PBEsol predicts that InGa3SbAs3 (space group Pm) has a lowest optical phonon at the zone centre (negative if imaginary) of 41.29 cm⁻¹. rev-vdW-DF2 gives B$_5$N$_2$P$_2$As (space group Cm) a volume of 10 Å³ per atom. PBEsol+D3 gives rocksalt indium nitride (ε_[110] = -1.5%, uniaxial) an energy relative to the unstrained cell of 2.635 meV/atom and a uniaxial stress, positive in tension of -4.490 GPa. PBEsol gives K$_2$BaTa$_2$O$_7$ (space group I4/mmm) (keeping the K$_2$SrTa$_2$O$_7$ lattice) (remark: without LO-TO splitting) a highest zone-center phonon frequency of 809 cm⁻¹. rVV10 predicts that 1T-tantalum disulfide has a lowest optical phonon at the zone centre (negative if imaginary) of 206.2 cm⁻¹. PET-OMAD-S+D3(BJ) (machine-learned potential) gives RbSrSbCl$_6$ (space group P312) (remark: doubtful: it relaxed to a cell whose proportions differ from the given one's by over 8%) a formation energy of -1.8 eV per atom. r²SCAN0 predicts that In$_2$Ga$_2$AsP$_3$ (space group R3m) (P = 0.5 GPa) has a theoretical band gap of 1.6 eV. PBEsol gives SrAuGe (space group P$\bar{6}$m2) a density of 8.182 g/cm³, a mean distance to the nearest neighbour of 2.827 Å, a lattice constant a of 4.467 Å, a lattice constant c of 4.196 Å and a mean distance from the Sr site to its 12 nearest neighbours of 3.324 Å. HISS gives Ru2GaP (space group P4/mmm) (on the lattice of Ru2AlP) a theoretical band gap of 0.0 eV. SevenNet-l3i5 (machine-learned potential) predicts that Sr2HfPtO6 (space group C2/m) has a formation energy of -2.5 eV per atom. HSE06 predicts that ScGaAl$_2$N$_4$ (space group Pm) ((100) plane strained biaxially by -1.5%) has a theoretical band gap of 4.5 eV. PBEsol gives SrMoIr (space group P4/nmm) a bulk modulus of 78 GPa. MACE-MPA-0 (machine-learned potential) gives Cs2Sb2OTe3 (space group P1) a lowest optical phonon at the zone centre (negative if imaginary) of 20.01 cm⁻¹. PBEsol gives Ba$_3$Sc$_4$O$_9$ (space group R$\bar{3}$m) a hole mass (harmonic mean over directions) of 1.198 m_e, a shear modulus (Hill average) of 67.12 GPa, a Young's modulus (Hill average) of 171.8 GPa, a Poisson's ratio (Hill average) of 0.280 and a longitudinal speed of sound in a polycrystal of 6.367 km/s. rMS-RPBEl predicts that AgHgPS$_4$ (space group Pc) has a hole mass (harmonic mean over directions) of 0.887 m_e. r²SCAN gives RhGa (space group Pm$\bar{3}$m) (keeping the CoGa lattice) (remark: without LO-TO splitting) a highest zone-center phonon frequency of 282 cm⁻¹. PBEsol predicts that HfPtPd$_2$ (space group P4/mmm) has an elastic Debye temperature of 348.0 K. PBEsol gives Sr2CaS3 (space group P-3m1) a volume of 25 Å³ per atom. PBEsol predicts that AgCuAl$_4$ (space group R$\bar{3}$m) has a lowest optical phonon at the zone centre (negative if imaginary) of 85.55 cm⁻¹, a resistivity from phonons at 300 K (in the basal plane) of 5.582 μΩ cm, a resistivity from phonons at 300 K (along c) of 5.990 μΩ cm, an electron-phonon coupling constant λ of 0.310 and an electrons' mean free path at 300 K of 18.50 nm. HSE06 predicts that BaSr2ZnSi2O8 (space group P-3m1) has a theoretical smallest direct gap of 6.458 eV. PBEsol predicts that HfZr$_5$Ga$_3$N$_3$ (space group Cm) (remark: without LO-TO splitting) has a highest zone-center phonon frequency of 544 cm⁻¹. SCAN+rVV10 predicts that GaAl3N2Sb2 (space group P-4m2) has a formation energy of -0.6 eV per atom. r²SCAN gives yttrium scandate (space group R3c) a bulk modulus of 157 GPa. In experiments on unstrained SnS2 (4-layer polytype, P63mc), the band gap is 2.22 eV (optical absorption). r²SCAN+rVV10 gives 4H-tin disulfide (ε = -3.6% along [11$\bar{2}$0], all other strain components zero) a theoretical band gap of 1.4 eV. HSE06 predicts that Mg2In2IBr3Cl2 (space group Fmmm) has a formation energy of -1.3 eV per atom. PBEsol gives NaMoTl2F6 (space group Fm-3m) (+1% biaxial strain in the (111) plane) a theoretical band gap of 0.7 eV. N12 predicts that AgCuIn2Te4 (space group I-42m) has a lowest optical phonon at the zone centre (negative if imaginary) of 39.08 cm⁻¹. r²SCAN+SOC predicts that MgRuSn (space group Pmmm) (keeping the MgRuGa lattice) has a theoretical band gap of 0.0 eV. As measured, unstrained AlP (F-43m) has a band gap of 2.45 eV (300 K). HSEsol gives AlP (space group P42/mnm) (+3% uniaxial strain along [001], other dimensions held) a theoretical band gap of 2.1 eV. In the lab, SrC6 (P63/mmc) shows a band gap of 0 eV (a metal, no gap). HSEsol predicts that SrC$_6$ (space group R$\bar{3}$m) has a theoretical band gap of 0.0 eV. PBEsol gives La2PSe (space group R-3m) a resistivity times mean free path, ρλ (mean over directions) of 19.91 10⁻¹⁶ Ω m², a resistivity times mean free path, ρλ (in the basal plane) of 19.25 10⁻¹⁶ Ω m², a resistivity times mean free path, ρλ (along c) of 21.35 10⁻¹⁶ Ω m², a Poisson's ratio (Hill average) of 0.269, a longitudinal speed of sound in a polycrystal of 4.749 km/s and a transverse speed of sound in a polycrystal of 2.670 km/s. As measured, unstrained MnPt3 (Pm-3m) has an ordered moment of 3.6 μB (for Mn, 77 K, neutron diffraction with magnetization). r²SCAN predicts that L12 MnPt$_3$ ((111) plane strained biaxially by +2%) has a density of states within about 0.2 eV of the Fermi level of 0.731 states/eV per atom, a mean Fermi velocity of 4.607 10⁵ m/s, a spin polarisation near the Fermi level of 16.82 %, a largest spin moment on one atom of 4.168 μB, an energy relative to the unstrained cell of 14.46 meV/atom and a mean in-plane stress, positive in tension of 7.260 GPa.